Relaxed structures from a DFT study of Na on Mo's site in MoTe2 (P63/mmc)

They can include metastable forms and reference structures, such as a clean host or a free molecule. Learned potentials proposed many of the starting structures, and made any amorphous part.

A periodic cell (Mo37NaTe76, charge -3, net moment 2 μB), relaxed in r2SCAN+rVV10:
114
Lattice="-12.3977 -9.2029 0 -14.1688 6.1353 0 -7.0844 0 -14.1809" pbc="T T T"
Te -17.549 -8.268 -12.497
Te -19.484 -4.925 -12.5
Te -28.244 -2.103 -12.481
Te -21.259 -1.96 -12.451
Te -17.721 -1.948 -12.484
Te -9.02 0.925 -12.479
Te -12.473 0.975 -12.461
Te -17.652 4.059 -12.453
Te -22.974 -5.156 -12.394
Te -16.03 -5.167 -12.356
Te -26.523 -5.141 -12.429
Te -24.756 -2.062 -12.429
Te -14.219 -2.085 -12.432
Te -10.711 -2.102 -12.442
Te -26.608 0.985 -12.434
Te -15.949 1.023 -12.444
Te -23.05 1.056 -12.434
Te -19.5 1.077 -12.43
Te -21.274 4.148 -12.396
Mo -15.775 -7.305 -10.636
Na -19.466 -7.139 -10.636
Mo -28.285 -4.109 -10.636
Mo -24.764 -4.106 -10.636
Mo -14.193 -4.117 -10.634
Mo -21.263 -3.948 -10.638
Mo -17.758 -3.879 -10.635
Mo -26.536 -1.064 -10.636
Mo -12.462 -1.051 -10.635
Mo -8.991 -1.085 -10.635
Mo -23.019 -0.972 -10.635
Mo -19.469 -0.965 -10.635
Mo -15.96 -1.005 -10.636
Mo -24.856 2.008 -10.633
Mo -17.692 2.039 -10.635
Mo -14.188 2.014 -10.635
Mo -10.758 1.953 -10.636
Mo -21.279 2.074 -10.634
Mo -19.376 5.035 -10.634
Te -22.973 -5.154 -8.878
Te -16.031 -5.169 -8.915
Te -21.274 4.148 -8.872
Te -17.549 -8.268 -8.774
Te -12.439 -5.153 -8.834
Te -19.483 -4.924 -8.771
Te -28.244 -2.103 -8.791
Te -24.756 -2.061 -8.841
Te -14.218 -2.084 -8.838
Te -10.711 -2.101 -8.826
Te -21.257 -1.964 -8.822
Te -17.72 -1.948 -8.786
Te -9.018 0.93 -8.793
Te -15.948 1.021 -8.828
Te -12.471 0.977 -8.81
Te -23.049 1.054 -8.833
Te -19.499 1.076 -8.839
Te -17.65 4.057 -8.817
Te -14.125 4.063 -8.842
Te -19.478 -7.158 -5.361
Te -21.259 -4.084 -5.351
Te -17.703 -4.088 -5.354
Te -8.856 -1.027 -5.354
Te -5.311 -1.026 -5.352
Te -10.629 2.048 -5.355
Te -15.931 -7.156 -5.349
Te -12.395 -7.157 -5.324
Te -24.794 -4.086 -5.341
Te -14.168 -4.093 -5.34
Te -10.632 -4.093 -5.338
Te -23.028 -1.024 -5.337
Te -19.483 -1.02 -5.343
Te -15.936 -1.02 -5.339
Te -12.399 -1.026 -5.343
Te -21.256 2.046 -5.344
Te -17.712 2.047 -5.341
Te -14.171 2.05 -5.341
Te -15.938 5.115 -5.337
Mo -19.479 -5.107 -3.561
Mo -8.857 1.021 -3.562
Mo -5.308 1.021 -3.557
Mo -14.172 -8.181 -3.532
Mo -23.027 -5.112 -3.544
Mo -15.94 -5.112 -3.544
Mo -12.399 -5.108 -3.531
Mo -8.857 -5.113 -3.545
Mo -24.79 -2.048 -3.53
Mo -21.254 -2.042 -3.543
Mo -17.71 -2.046 -3.547
Mo -14.17 -2.048 -3.542
Mo -10.626 -2.045 -3.545
Mo -7.084 -2.046 -3.546
Mo -19.484 1.024 -3.545
Mo -15.94 1.025 -3.542
Mo -12.398 1.025 -3.548
Mo -17.712 4.092 -3.543
Mo -14.166 4.092 -3.542
Te -21.248 -4.094 -1.752
Te -8.852 -1.017 -1.756
Te -10.622 2.042 -1.755
Te -7.084 2.048 -1.765
Te -15.946 -7.156 -1.742
Te -12.396 -7.158 -1.731
Te -24.792 -4.094 -1.733
Te -17.711 -4.093 -1.749
Te -14.172 -4.089 -1.735
Te -10.621 -4.087 -1.737
Te -7.088 -4.091 -1.745
Te -23.019 -1.02 -1.734
Te -19.478 -1.022 -1.749
Te -15.941 -1.021 -1.746
Te -12.397 -1.019 -1.748
Te -5.315 -1.019 -1.749
Te -17.712 2.046 -1.747
Te -14.166 2.048 -1.744
Te -15.94 5.11 -1.735

A periodic cell (Mo37NaTe76, charge -1, net moment 4 μB), relaxed in r2SCAN+rVV10:
114
Lattice="-12.3977 -9.2029 0 -14.1688 6.1353 0 -7.0844 0 -14.1809" pbc="T T T"
Te -17.561 -8.306 -12.493
Te -19.499 -4.88 -12.516
Te -28.267 -2.08 -12.46
Te -10.69 -2.08 -12.472
Te -17.702 -1.958 -12.464
Te -21.262 -1.933 -12.456
Te -12.432 0.988 -12.476
Te -17.631 4.051 -12.465
Te -26.516 -5.121 -12.432
Te -22.969 -5.119 -12.399
Te -15.999 -5.148 -12.387
Te -14.19 -2.068 -12.427
Te -24.765 -2.04 -12.437
Te -8.948 0.949 -12.433
Te -26.59 1.005 -12.434
Te -15.916 1.031 -12.443
Te -23.039 1.065 -12.438
Te -19.475 1.069 -12.432
Te -21.246 4.124 -12.402
Mo -15.825 -7.252 -10.634
Na -19.367 -7.046 -10.634
Mo -28.291 -4.111 -10.636
Mo -24.761 -4.08 -10.636
Mo -14.184 -4.112 -10.634
Mo -21.25 -3.917 -10.636
Mo -17.725 -3.93 -10.634
Mo -8.97 -1.116 -10.635
Mo -26.535 -1.039 -10.635
Mo -23.03 -0.96 -10.635
Mo -19.469 -0.966 -10.635
Mo -15.938 -0.993 -10.636
Mo -12.413 -1.03 -10.635
Mo -24.83 2.047 -10.634
Mo -17.672 2.045 -10.636
Mo -14.144 2.03 -10.636
Mo -10.738 1.988 -10.636
Mo -21.258 2.064 -10.635
Mo -19.353 5.017 -10.634
Te -22.969 -5.117 -8.875
Te -15.998 -5.149 -8.881
Te -21.246 4.123 -8.868
Te -17.563 -8.306 -8.776
Te -12.419 -5.131 -8.834
Te -19.5 -4.88 -8.754
Te -28.264 -2.081 -8.809
Te -14.19 -2.066 -8.843
Te -10.691 -2.079 -8.798
Te -24.764 -2.041 -8.833
Te -17.701 -1.957 -8.806
Te -21.262 -1.934 -8.815
Te -15.915 1.031 -8.83
Te -12.43 0.988 -8.796
Te -8.947 0.95 -8.838
Te -23.038 1.064 -8.832
Te -19.474 1.068 -8.838
Te -17.628 4.051 -8.805
Te -14.117 4.081 -8.84
Te -19.479 -7.157 -5.354
Te -15.934 -7.156 -5.346
Te -12.396 -7.156 -5.331
Te -24.794 -4.089 -5.341
Te -21.259 -4.084 -5.347
Te -17.705 -4.086 -5.349
Te -14.17 -4.09 -5.341
Te -10.631 -4.092 -5.338
Te -23.029 -1.024 -5.337
Te -19.484 -1.02 -5.341
Te -15.938 -1.021 -5.34
Te -12.399 -1.025 -5.34
Te -8.854 -1.025 -5.346
Te -5.312 -1.029 -5.345
Te -21.256 2.044 -5.343
Te -17.712 2.044 -5.339
Te -14.169 2.047 -5.341
Te -10.624 2.046 -5.348
Te -15.938 5.112 -5.338
Mo -19.48 -5.108 -3.557
Mo -8.853 1.022 -3.553
Mo -5.311 1.022 -3.554
Mo -14.169 -8.181 -3.54
Mo -23.025 -5.112 -3.545
Mo -15.94 -5.111 -3.545
Mo -12.401 -5.109 -3.535
Mo -8.858 -5.114 -3.545
Mo -24.794 -2.048 -3.535
Mo -21.255 -2.043 -3.544
Mo -17.711 -2.044 -3.546
Mo -14.171 -2.046 -3.544
Mo -10.626 -2.045 -3.545
Mo -7.085 -2.048 -3.545
Mo -19.485 1.023 -3.544
Mo -15.939 1.024 -3.543
Mo -12.397 1.024 -3.548
Mo -17.71 4.089 -3.543
Mo -14.167 4.09 -3.543
Te -21.249 -4.092 -1.752
Te -17.711 -4.091 -1.75
Te -8.853 -1.02 -1.752
Te -5.315 -1.021 -1.752
Te -10.622 2.042 -1.754
Te -7.081 2.049 -1.76
Te -15.942 -7.157 -1.748
Te -12.398 -7.157 -1.738
Te -24.794 -4.096 -1.742
Te -14.175 -4.088 -1.741
Te -10.624 -4.088 -1.742
Te -7.088 -4.093 -1.745
Te -23.023 -1.022 -1.74
Te -19.481 -1.022 -1.749
Te -15.941 -1.021 -1.748
Te -12.397 -1.021 -1.749
Te -17.712 2.044 -1.748
Te -14.166 2.046 -1.746
Te -15.938 5.113 -1.743

A periodic cell (Mo37NaTe76, charge +1), relaxed in r2SCAN+rVV10:
114
Lattice="-12.3977 -9.2029 0 -14.1688 6.1353 0 -7.0844 0 -14.1809" pbc="T T T"
Te -17.507 -8.243 -12.489
Te -19.508 -4.905 -12.486
Te -28.214 -2.07 -12.456
Te -10.696 -2.12 -12.454
Te -17.707 -1.99 -12.459
Te -21.27 -1.932 -12.455
Te -9.006 0.888 -12.493
Te -15.929 1.03 -12.457
Te -12.425 0.996 -12.459
Te -17.655 4.081 -12.46
Te -26.519 -5.111 -12.441
Te -22.981 -5.141 -12.401
Te -15.966 -5.117 -12.411
Te -14.176 -2.068 -12.44
Te -24.755 -2.042 -12.423
Te -26.566 1.003 -12.424
Te -23.025 1.05 -12.423
Te -19.484 1.062 -12.441
Te -21.232 4.137 -12.404
Mo -15.814 -7.217 -10.679
Mo -21.237 -3.951 -10.674
Mo -8.961 -1.084 -10.672
Mo -15.927 -1.005 -10.65
Na -19.48 -7.157 -10.645
Mo -28.295 -4.105 -10.636
Mo -24.758 -4.086 -10.627
Mo -14.172 -4.11 -10.631
Mo -17.692 -3.959 -10.592
Mo -26.521 -1.03 -10.614
Mo -23.017 -0.985 -10.613
Mo -19.471 -0.98 -10.637
Mo -12.418 -1.035 -10.635
Mo -24.811 2.028 -10.613
Mo -17.69 2.047 -10.649
Mo -14.168 2.046 -10.648
Mo -10.726 1.982 -10.588
Mo -21.253 2.073 -10.628
Mo -19.361 5.054 -10.588
Te -22.962 -5.115 -8.858
Te -15.955 -5.147 -8.858
Te -21.262 4.138 -8.855
Te -17.552 -8.303 -8.781
Te -12.406 -5.125 -8.812
Te -19.43 -4.914 -8.784
Te -28.28 -2.074 -8.813
Te -24.758 -2.05 -8.809
Te -14.185 -2.063 -8.84
Te -10.673 -2.068 -8.809
Te -21.234 -1.983 -8.811
Te -17.679 -1.938 -8.811
Te -15.93 1.029 -8.843
Te -12.486 0.994 -8.805
Te -9.036 0.957 -8.776
Te -23.015 1.051 -8.811
Te -19.474 1.062 -8.837
Te -17.622 4.029 -8.807
Te -14.126 4.083 -8.835
Te -19.481 -7.159 -5.353
Te -15.933 -7.158 -5.337
Te -12.397 -7.16 -5.328
Te -24.796 -4.089 -5.336
Te -21.256 -4.087 -5.341
Te -17.706 -4.086 -5.346
Te -14.168 -4.091 -5.335
Te -10.63 -4.095 -5.334
Te -23.026 -1.025 -5.335
Te -19.482 -1.021 -5.34
Te -15.937 -1.02 -5.336
Te -12.399 -1.025 -5.336
Te -8.857 -1.028 -5.341
Te -5.31 -1.029 -5.346
Te -21.256 2.044 -5.34
Te -17.712 2.043 -5.337
Te -14.172 2.048 -5.336
Te -10.634 2.043 -5.348
Te -15.94 5.113 -5.334
Mo -19.478 -5.113 -3.553
Mo -8.857 1.023 -3.553
Mo -5.314 1.02 -3.552
Mo -14.169 -8.185 -3.533
Mo -23.025 -5.116 -3.545
Mo -15.939 -5.11 -3.543
Mo -12.4 -5.113 -3.533
Mo -8.855 -5.116 -3.541
Mo -24.792 -2.047 -3.534
Mo -21.252 -2.044 -3.542
Mo -17.709 -2.044 -3.544
Mo -14.17 -2.046 -3.539
Mo -10.627 -2.047 -3.542
Mo -7.084 -2.048 -3.544
Mo -19.483 1.022 -3.543
Mo -15.94 1.023 -3.54
Mo -12.4 1.024 -3.542
Mo -17.711 4.088 -3.542
Mo -14.17 4.09 -3.54
Te -21.249 -4.094 -1.753
Te -8.854 -1.02 -1.752
Te -5.315 -1.022 -1.751
Te -10.625 2.042 -1.75
Te -7.084 2.045 -1.757
Te -15.947 -7.156 -1.749
Te -12.397 -7.16 -1.734
Te -24.793 -4.095 -1.744
Te -17.711 -4.092 -1.749
Te -14.173 -4.088 -1.738
Te -10.624 -4.09 -1.745
Te -7.085 -4.092 -1.745
Te -23.019 -1.024 -1.738
Te -19.479 -1.023 -1.748
Te -15.942 -1.021 -1.745
Te -12.398 -1.022 -1.746
Te -17.713 2.043 -1.747
Te -14.169 2.047 -1.742
Te -15.944 5.107 -1.737

A periodic cell (Mo37NaTe76, charge -2, net moment 3 μB), relaxed in r2SCAN+rVV10:
114
Lattice="-12.3977 -9.2029 0 -14.1688 6.1353 0 -7.0844 0 -14.1809" pbc="T T T"
Te -17.556 -8.276 -12.499
Te -19.492 -4.929 -12.5
Te -28.263 -2.089 -12.466
Te -10.706 -2.099 -12.454
Te -21.265 -1.962 -12.455
Te -17.72 -1.967 -12.466
Te -9.021 0.923 -12.497
Te -12.47 0.978 -12.464
Te -17.651 4.054 -12.458
Te -16.006 -5.154 -12.38
Te -26.53 -5.133 -12.432
Te -22.974 -5.148 -12.392
Te -24.764 -2.058 -12.433
Te -14.212 -2.08 -12.433
Te -26.599 0.989 -12.437
Te -15.945 1.02 -12.448
Te -23.044 1.054 -12.438
Te -19.495 1.065 -12.431
Te -21.263 4.147 -12.393
Mo -15.81 -7.263 -10.635
Na -19.469 -7.147 -10.635
Mo -28.298 -4.111 -10.636
Mo -24.771 -4.101 -10.635
Mo -14.188 -4.116 -10.634
Mo -21.253 -3.942 -10.636
Mo -17.737 -3.93 -10.635
Mo -26.54 -1.053 -10.636
Mo -8.993 -1.096 -10.635
Mo -23.028 -0.975 -10.635
Mo -19.484 -0.976 -10.635
Mo -15.956 -1.005 -10.636
Mo -12.451 -1.049 -10.635
Mo -24.845 2.013 -10.634
Mo -17.692 2.036 -10.636
Mo -14.19 2.022 -10.636
Mo -10.756 1.957 -10.635
Mo -21.276 2.07 -10.635
Mo -19.364 5.042 -10.634
Te -16.007 -5.156 -8.89
Te -22.973 -5.148 -8.879
Te -21.263 4.146 -8.875
Te -17.555 -8.278 -8.77
Te -12.431 -5.149 -8.832
Te -19.493 -4.928 -8.771
Te -28.262 -2.09 -8.805
Te -24.765 -2.058 -8.837
Te -14.212 -2.078 -8.837
Te -10.707 -2.099 -8.814
Te -21.264 -1.962 -8.815
Te -17.72 -1.967 -8.805
Te -9.022 0.923 -8.773
Te -15.946 1.019 -8.825
Te -12.47 0.979 -8.807
Te -23.043 1.053 -8.831
Te -19.495 1.066 -8.84
Te -17.649 4.052 -8.815
Te -14.133 4.07 -8.839
Te -19.479 -7.157 -5.358
Te -17.704 -4.086 -5.353
Te -8.854 -1.028 -5.352
Te -10.63 2.05 -5.353
Te -15.93 -7.156 -5.347
Te -12.395 -7.157 -5.327
Te -24.793 -4.085 -5.341
Te -21.258 -4.083 -5.35
Te -14.167 -4.092 -5.342
Te -10.631 -4.093 -5.339
Te -23.028 -1.022 -5.338
Te -19.482 -1.02 -5.343
Te -15.936 -1.02 -5.34
Te -12.397 -1.025 -5.343
Te -5.31 -1.027 -5.349
Te -21.255 2.046 -5.345
Te -17.711 2.046 -5.341
Te -14.169 2.05 -5.342
Te -15.937 5.116 -5.339
Mo -19.479 -5.107 -3.559
Mo -8.857 1.022 -3.56
Mo -5.309 1.022 -3.556
Mo -14.171 -8.181 -3.534
Mo -23.025 -5.112 -3.545
Mo -15.939 -5.11 -3.545
Mo -12.398 -5.108 -3.533
Mo -8.855 -5.111 -3.545
Mo -24.789 -2.047 -3.532
Mo -21.253 -2.042 -3.544
Mo -17.708 -2.045 -3.547
Mo -14.168 -2.046 -3.543
Mo -10.624 -2.045 -3.546
Mo -7.083 -2.046 -3.545
Mo -19.483 1.024 -3.545
Mo -15.938 1.025 -3.543
Mo -12.397 1.024 -3.548
Mo -17.71 4.09 -3.544
Mo -14.166 4.092 -3.545
Te -21.248 -4.092 -1.753
Te -8.852 -1.017 -1.754
Te -5.313 -1.018 -1.751
Te -10.622 2.043 -1.754
Te -7.084 2.049 -1.764
Te -15.947 -7.155 -1.744
Te -12.397 -7.157 -1.734
Te -24.792 -4.095 -1.738
Te -17.711 -4.092 -1.75
Te -14.174 -4.088 -1.738
Te -10.622 -4.086 -1.74
Te -7.086 -4.09 -1.745
Te -23.019 -1.018 -1.738
Te -19.479 -1.022 -1.749
Te -15.94 -1.021 -1.747
Te -12.396 -1.02 -1.749
Te -17.712 2.046 -1.747
Te -14.165 2.049 -1.746
Te -15.939 5.109 -1.739

A periodic cell (Mo37NaTe76, net moment 1 μB), relaxed in r2SCAN+rVV10:
114
Lattice="-12.3977 -9.2029 0 -14.1688 6.1353 0 -7.0844 0 -14.1809" pbc="T T T"
Te -19.531 -4.931 -12.481
Te -31.635 -2.195 -12.53
Te -28.224 -2.077 -12.466
Te -21.256 -1.955 -12.456
Te -17.708 -1.967 -12.468
Te -10.653 -2.046 -12.452
Te -12.42 1.006 -12.455
Te -17.622 4.039 -12.459
Te -16.008 -5.159 -12.371
Te -26.525 -5.125 -12.437
Te -23.02 -5.089 -12.434
Te -14.178 -2.063 -12.434
Te -24.76 -2.027 -12.436
Te -26.578 1.029 -12.435
Te -15.916 1.016 -12.441
Te -8.932 1.028 -12.45
Te -23.028 1.068 -12.442
Te -19.482 1.065 -12.43
Te -21.229 4.141 -12.413
Mo -15.799 -7.288 -10.634
Na -19.276 -7.143 -10.634
Mo -28.279 -4.103 -10.635
Mo -24.778 -4.078 -10.636
Mo -14.181 -4.099 -10.635
Mo -21.321 -3.96 -10.634
Mo -17.782 -3.946 -10.636
Mo -26.524 -1.016 -10.636
Mo -23.014 -0.964 -10.636
Mo -19.468 -0.979 -10.635
Mo -15.933 -1.017 -10.635
Mo -12.408 -1.025 -10.635
Mo -8.915 -1.034 -10.634
Mo -17.673 2.032 -10.635
Mo -14.156 2.036 -10.635
Mo -24.809 2.056 -10.636
Mo -21.264 2.085 -10.635
Mo -10.707 2.062 -10.636
Mo -19.355 5.014 -10.635
Te -16.008 -5.16 -8.899
Te -21.229 4.14 -8.854
Te -23.022 -5.09 -8.837
Te -12.408 -5.107 -8.835
Te -19.532 -4.932 -8.787
Te -28.223 -2.077 -8.804
Te -14.178 -2.063 -8.836
Te -24.76 -2.027 -8.835
Te -21.256 -1.955 -8.814
Te -17.707 -1.968 -8.803
Te -10.654 -2.049 -8.819
Te -15.916 1.016 -8.83
Te -12.417 1.006 -8.815
Te -8.93 1.026 -8.823
Te -23.029 1.067 -8.83
Te -19.483 1.065 -8.84
Te -17.622 4.039 -8.812
Te -14.128 4.078 -8.833
Te -17.465 -8.33 -8.737
Te -19.479 -7.16 -5.353
Te -15.932 -7.158 -5.343
Te -12.395 -7.158 -5.33
Te -24.798 -4.087 -5.338
Te -21.261 -4.085 -5.345
Te -17.711 -4.087 -5.35
Te -14.173 -4.092 -5.343
Te -10.633 -4.092 -5.338
Te -23.029 -1.021 -5.336
Te -19.486 -1.018 -5.342
Te -15.94 -1.02 -5.342
Te -12.4 -1.025 -5.343
Te -8.856 -1.024 -5.346
Te -5.313 -1.032 -5.341
Te -21.26 2.045 -5.341
Te -17.714 2.045 -5.338
Te -14.172 2.048 -5.341
Te -10.629 2.045 -5.349
Te -15.942 5.114 -5.336
Mo -19.484 -5.111 -3.556
Mo -8.856 1.022 -3.554
Mo -5.311 1.02 -3.553
Mo -14.169 -8.18 -3.537
Mo -23.027 -5.115 -3.547
Mo -15.944 -5.112 -3.547
Mo -12.403 -5.11 -3.537
Mo -8.86 -5.112 -3.542
Mo -24.792 -2.047 -3.533
Mo -21.255 -2.043 -3.544
Mo -17.713 -2.044 -3.548
Mo -14.173 -2.046 -3.546
Mo -10.628 -2.044 -3.546
Mo -7.088 -2.048 -3.543
Mo -19.487 1.024 -3.543
Mo -15.942 1.023 -3.543
Mo -12.4 1.023 -3.548
Mo -17.712 4.089 -3.54
Mo -14.171 4.09 -3.543
Te -21.253 -4.094 -1.754
Te -17.717 -4.09 -1.754
Te -12.401 -1.021 -1.751
Te -8.857 -1.019 -1.753
Te -10.626 2.041 -1.754
Te -7.084 2.047 -1.76
Te -15.945 -7.155 -1.748
Te -12.396 -7.157 -1.738
Te -24.794 -4.099 -1.744
Te -14.179 -4.087 -1.746
Te -10.63 -4.086 -1.742
Te -7.09 -4.091 -1.743
Te -23.02 -1.021 -1.74
Te -19.482 -1.022 -1.75
Te -15.944 -1.022 -1.749
Te -5.317 -1.021 -1.749
Te -17.714 2.044 -1.746
Te -14.169 2.046 -1.747
Te -15.941 5.113 -1.741

A periodic cell (Mo37NaTe76, charge -4, net moment 1 μB), relaxed in r2SCAN+rVV10:
114
Lattice="-12.3977 -9.2029 0 -14.1688 6.1353 0 -7.0844 0 -14.1809" pbc="T T T"
Te -17.54 -8.265 -12.476
Te -19.482 -4.912 -12.491
Te -28.22 -2.098 -12.473
Te -10.683 -2.078 -12.45
Te -21.239 -1.934 -12.465
Te -17.705 -1.947 -12.476
Te -8.992 0.938 -12.498
Te -12.441 0.977 -12.469
Te -17.62 4.061 -12.46
Te -16.013 -5.165 -12.36
Te -26.494 -5.14 -12.426
Te -22.94 -5.141 -12.379
Te -24.728 -2.051 -12.431
Te -14.198 -2.081 -12.426
Te -26.587 0.994 -12.435
Te -15.916 1.022 -12.448
Te -23.028 1.077 -12.43
Te -19.47 1.088 -12.422
Te -21.24 4.157 -12.397
Mo -15.76 -7.295 -10.636
Na -19.47 -7.139 -10.633
Mo -28.262 -4.112 -10.636
Mo -24.743 -4.094 -10.635
Mo -14.179 -4.121 -10.635
Mo -21.243 -3.892 -10.635
Mo -17.736 -3.887 -10.635
Mo -26.507 -1.054 -10.637
Mo -8.96 -1.103 -10.635
Mo -22.993 -0.956 -10.635
Mo -19.461 -0.959 -10.635
Mo -15.944 -0.998 -10.635
Mo -12.435 -1.039 -10.635
Mo -24.843 2.032 -10.635
Mo -17.647 2.05 -10.635
Mo -14.16 2.006 -10.634
Mo -10.755 1.957 -10.634
Mo -21.254 2.092 -10.634
Mo -19.339 5.022 -10.635
Te -16.013 -5.166 -8.911
Te -22.94 -5.14 -8.891
Te -21.238 4.159 -8.873
Te -17.537 -8.266 -8.793
Te -12.418 -5.145 -8.836
Te -19.482 -4.91 -8.779
Te -28.218 -2.097 -8.8
Te -24.73 -2.05 -8.841
Te -14.198 -2.081 -8.844
Te -10.684 -2.079 -8.819
Te -21.24 -1.935 -8.805
Te -17.704 -1.947 -8.794
Te -8.993 0.937 -8.77
Te -15.917 1.021 -8.822
Te -12.44 0.976 -8.8
Te -23.029 1.076 -8.839
Te -19.469 1.087 -8.848
Te -17.619 4.061 -8.811
Te -14.096 4.064 -8.845
Te -19.478 -7.157 -5.361
Te -15.93 -7.157 -5.352
Te -21.259 -4.083 -5.353
Te -17.705 -4.087 -5.356
Te -8.855 -1.028 -5.357
Te -5.31 -1.026 -5.352
Te -10.629 2.051 -5.357
Te -12.395 -7.158 -5.325
Te -24.793 -4.085 -5.343
Te -14.169 -4.092 -5.342
Te -10.632 -4.094 -5.339
Te -23.029 -1.022 -5.338
Te -19.483 -1.02 -5.344
Te -15.936 -1.021 -5.34
Te -12.398 -1.027 -5.345
Te -21.256 2.044 -5.347
Te -17.712 2.046 -5.341
Te -14.169 2.051 -5.342
Te -15.936 5.116 -5.34
Mo -19.48 -5.106 -3.56
Mo -8.858 1.021 -3.562
Mo -5.307 1.022 -3.557
Mo -14.173 -8.182 -3.533
Mo -23.026 -5.111 -3.543
Mo -15.94 -5.112 -3.546
Mo -12.4 -5.107 -3.531
Mo -8.856 -5.112 -3.543
Mo -24.788 -2.048 -3.53
Mo -21.254 -2.043 -3.543
Mo -17.709 -2.046 -3.547
Mo -14.169 -2.047 -3.541
Mo -10.623 -2.046 -3.546
Mo -7.084 -2.048 -3.546
Mo -19.484 1.024 -3.543
Mo -15.938 1.025 -3.542
Mo -12.396 1.025 -3.55
Mo -17.709 4.091 -3.544
Mo -14.165 4.093 -3.543
Te -8.852 -1.017 -1.754
Te -10.621 2.042 -1.754
Te -7.084 2.048 -1.765
Te -15.947 -7.155 -1.74
Te -12.398 -7.158 -1.731
Te -24.792 -4.094 -1.733
Te -21.247 -4.093 -1.75
Te -17.713 -4.094 -1.748
Te -14.175 -4.09 -1.735
Te -10.624 -4.086 -1.735
Te -7.088 -4.09 -1.742
Te -23.02 -1.02 -1.732
Te -19.479 -1.023 -1.748
Te -15.942 -1.021 -1.746
Te -12.395 -1.019 -1.748
Te -5.315 -1.019 -1.749
Te -17.712 2.047 -1.746
Te -14.165 2.047 -1.743
Te -15.94 5.11 -1.735

A periodic cell (Mo37NaTe76, charge +1), relaxed in r2SCAN+rVV10:
114
Lattice="-12.3977 -9.2029 0 -14.1688 6.1353 0 -7.0844 0 -14.1809" pbc="T T T"
Te -17.588 -8.27 -12.491
Te -19.573 -4.926 -12.504
Te -9.078 0.858 -12.495
Te -23.056 -5.17 -12.391
Te -26.596 -5.141 -12.428
Te -16.023 -5.141 -12.42
Te -28.298 -2.094 -12.445
Te -24.827 -2.073 -12.416
Te -14.25 -2.093 -12.433
Te -10.763 -2.146 -12.443
Te -21.335 -1.976 -12.441
Te -17.772 -2.022 -12.448
Te -26.635 0.972 -12.427
Te -23.094 1.015 -12.422
Te -19.552 1.027 -12.434
Te -16.004 1.001 -12.446
Te -12.5 0.97 -12.436
Te -17.727 4.048 -12.444
Te -21.307 4.096 -12.403
Na -19.572 -7.176 -10.667
Mo -15.907 -7.23 -10.678
Mo -21.299 -4.004 -10.654
Mo -9.015 -1.112 -10.664
Mo -28.37 -4.131 -10.627
Mo -24.83 -4.118 -10.618
Mo -14.237 -4.14 -10.629
Mo -17.755 -4.013 -10.604
Mo -26.593 -1.054 -10.611
Mo -12.494 -1.072 -10.626
Mo -23.088 -1.015 -10.611
Mo -19.539 -1.011 -10.631
Mo -15.997 -1.032 -10.637
Mo -24.882 1.988 -10.612
Mo -21.323 2.039 -10.623
Mo -17.763 2.01 -10.638
Mo -14.253 2.016 -10.633
Mo -10.781 1.956 -10.578
Mo -19.45 5.032 -10.588
Te -16.019 -5.168 -8.855
Te -17.646 -8.315 -8.79
Te -12.476 -5.155 -8.806
Te -23.039 -5.145 -8.845
Te -19.496 -4.95 -8.767
Te -28.367 -2.089 -8.816
Te -24.833 -2.076 -8.809
Te -14.256 -2.097 -8.829
Te -10.74 -2.107 -8.811
Te -21.306 -2.011 -8.811
Te -17.752 -1.991 -8.81
Te -9.093 0.925 -8.774
Te -23.089 1.019 -8.807
Te -19.547 1.027 -8.829
Te -16.007 0.996 -8.826
Te -12.554 0.964 -8.803
Te -17.704 4.007 -8.805
Te -21.33 4.097 -8.846
Te -14.204 4.057 -8.826
Te -19.478 -7.157 -5.345
Te -15.93 -7.155 -5.331
Te -12.395 -7.158 -5.321
Te -24.792 -4.086 -5.331
Te -21.254 -4.086 -5.335
Te -17.704 -4.084 -5.341
Te -14.165 -4.09 -5.33
Te -10.627 -4.093 -5.325
Te -23.026 -1.022 -5.327
Te -19.481 -1.019 -5.335
Te -15.936 -1.019 -5.333
Te -12.395 -1.022 -5.332
Te -8.853 -1.024 -5.334
Te -5.308 -1.025 -5.34
Te -21.256 2.046 -5.332
Te -17.711 2.045 -5.331
Te -14.168 2.049 -5.331
Te -10.629 2.046 -5.339
Te -15.937 5.116 -5.328
Mo -14.166 -8.18 -3.527
Mo -23.024 -5.111 -3.539
Mo -19.475 -5.111 -3.547
Mo -15.938 -5.107 -3.539
Mo -12.399 -5.11 -3.526
Mo -8.854 -5.113 -3.532
Mo -24.792 -2.046 -3.526
Mo -21.25 -2.042 -3.536
Mo -17.708 -2.042 -3.54
Mo -14.168 -2.042 -3.537
Mo -10.625 -2.043 -3.535
Mo -7.081 -2.043 -3.537
Mo -19.482 1.024 -3.537
Mo -15.939 1.025 -3.536
Mo -12.399 1.025 -3.536
Mo -8.853 1.025 -3.545
Mo -5.311 1.022 -3.545
Mo -17.71 4.091 -3.536
Mo -14.166 4.091 -3.536
Te -15.944 -7.152 -1.743
Te -12.395 -7.157 -1.727
Te -24.791 -4.095 -1.736
Te -21.246 -4.092 -1.747
Te -17.709 -4.089 -1.744
Te -14.173 -4.084 -1.735
Te -10.623 -4.086 -1.736
Te -7.083 -4.089 -1.739
Te -23.017 -1.024 -1.731
Te -19.478 -1.021 -1.742
Te -15.94 -1.02 -1.741
Te -12.398 -1.02 -1.741
Te -8.851 -1.018 -1.744
Te -5.31 -1.019 -1.743
Te -17.711 2.046 -1.742
Te -14.168 2.048 -1.738
Te -10.622 2.045 -1.745
Te -7.08 2.047 -1.749
Te -15.939 5.107 -1.733
